Simulation summary

compound	symmetry	method	average volume per atom [Å³/atom]	measured
RbKMg2Sb2	P4mm	r²SCAN	33.2	-
La2CuPd5Ni4	Cmmm	r²SCAN	16.4	-
NbTaFeS6	P1	r2SCAN+D3(BJ)	18.2	-
ZnRh2Ta	I4/mmm	r2SCAN+SOC	14.5	-
Rb2Cs2OAt2	I4/mmm	r2SCAN+D4	44.7	-
CuCoPd2Ti8	C2/m	r²SCAN	15.4	-
CrP	C2/c	MACE-MPA-0 (machine-learned potential)	11.6	CrP (Pnma): volume = 12.47 Å³/atom (diffraction)
BaCa3La2Nb2O12	Pm	HSE	14.7	-
Pt3Ba	R-3m	PET-OMat-S (machine-learned potential)	25.3	-
Zn8CuCo3Mn4	Fmmm	GGA-PBEsol	12.3	-
TlScGeBr6	P312	SevenNet-l3i5 (machine-learned potential)	36.4	-
ZrMgN2	Pnma	GGA-PBEsol	13.1	-